DFT results

We ran DFT (PBEsol) on KInSTe [Cc] and found that its formation enthalpy is -0.8 eV atom⁻¹.
We ran DFT (PBEsol) on Ni$_2$HfSi$_3$ [P-4m2, No. 115] and found that its volume is 15 Å³ per atom.
When Ti$_2$C [P-3m1, No. 164] is calculated with GFN1-xTB (tight binding), the energy relative to the Fd-3m phase is -64.73 meV/atom.
We ran r2SCAN+rVV10 on RuW$_2$N [P-6m2, No. 187] and found that its formation enthalpy is -0.1 eV atom⁻¹.
We ran r2SCAN+rVV10 on Zn$_5$CuPt$_2$ [I4/mmm, No. 139] and found that its volume is 14 Å³ per atom.
When Hg$_3$PI$_3$ [Pm, No. 6] is calculated with hybrid DFT (HSE06), the calculated smallest valence-to-conduction band gap at the same k-point is 1.469 eV.
When K2NiF4-type MnRb$_2$F$_4$ is calculated with hybrid DFT (HSE06) (remark: not the ground state), the highest spin magnetic moment among all atomic sites is 4.460 μ_B.
We ran hybrid DFT (HSE06) on HfZrTa2N2 [Imma] and found that its formation enthalpy is -1.2 eV atom⁻¹.
When LaPdGe2Si [I4mm] is calculated with MS2, the electronic density of states near the Fermi level (within about 0.2 eV) is 0.261 states/eV per atom.
We ran HSE06+BSE on GaAl2N3 [P3m1] (-3% uniaxial strain along [0001], other dimensions held) and found that its BSE refractive index at 589 nm is 2.273. Measurements on GaAl2N3 (alloy, P63mc) find a refractive index of 2.176 (film, in the basal plane, prism coupling at 632.8 nm).
When Tl2O6BrCl [R3m] is calculated with DFT (r2SCAN), the formation enthalpy is -0.3 eV atom⁻¹.
When LuGa2Ge2 [I4/mmm] is calculated with HISS, the volume is 20 Å³ per atom.
When Bi$_4$CdZnSr$_4$ [Cm, No. 8] (+3.6% biaxial strain in the (001) plane) is calculated with MACE-MPA-0 (machine-learned potential), the volume is 36 Å³ per atom.
When MoWNbSi$_6$ [Fmm2, No. 42] is calculated with PET-MAD-S 1.6 (machine-learned potential), the lowest q = 0 optical phonon frequency ν$_{opt}$ (minus sign if imaginary) is 152.4 cm^-1.
We ran r2SCAN+D3(BJ) on PbZrHf$_2$Se$_8$ [P3m1, No. 156] and found that its lowest q = 0 optical phonon frequency ν$_{opt}$ (minus sign if imaginary) is 12.96 cm^-1.
When Hf4CN3 [P4/mmm] is calculated with mBEEF, the electronic density of states near the Fermi level (within about 0.2 eV) is 0.256 states/eV per atom.